First-principles data

Calculations on WVTiN₃ (P6̄, no. 174) with r²SCAN yield a volume of 9 Å³/atom.
With r²SCAN+SOC, we obtain for TiZrAs₂ (R3̄m, no. 166) a formation energy of -1.1 eV/atom.
As measured, HgTe (F-43m) has a volume of 33.70 Å³/atom (diffraction). With r²SCAN, we obtain for wurtzite HgTe (P6₃mc, no. 186) a volume of 36 Å³/atom.
With HSE06, we obtain for PdNb2Se6 (C2/m) (on the lattice of PdNb2S6) a calculated band gap of 0.0 eV.
Calculations on Fe₆SiGe₂ (P6̄2m, no. 189) with PBEsol yield a bulk modulus of 195 GPa.
With AM05, we obtain for InGe (P4/mmm, no. 123) a volume of 22 Å³/atom.
With HSE06, we obtain for GaIn₃ScN₅ (R3m, no. 160) a calculated band gap of 1.3 eV.
Calculations on Na₄Br₃I (I4̄2m, no. 121) with r²SCAN+D3(BJ)-ATM (remark: doubtful: it includes the strain energy of another functional's geometry) yield a formation energy of -1.8 eV/atom.
Calculations on InHf₃N₄ (Pm3̄m, no. 221) with LDA yield a volume of 12 Å³/atom.
With r²SCAN+D3(BJ), we obtain for OsHBr6 (C2/m) (at 2 GPa) a lattice constant a of 6.276 Å, a lattice constant b of 10.72 Å, a lattice constant c of 6.216 Å, a density of 5.749 g/cm³, a mean distance to the nearest neighbour of 2.151 Å and a shortest distance from Os to its first shell of neighbours of 2.427 Å.
With HSE06, we obtain for ZnMgSrN₂ (I4mm, no. 107) a formation energy of -0.3 eV/atom.
Calculations on Sn₃AgBa (I4mm, no. 107) with TM yield a volume of 28 Å³/atom.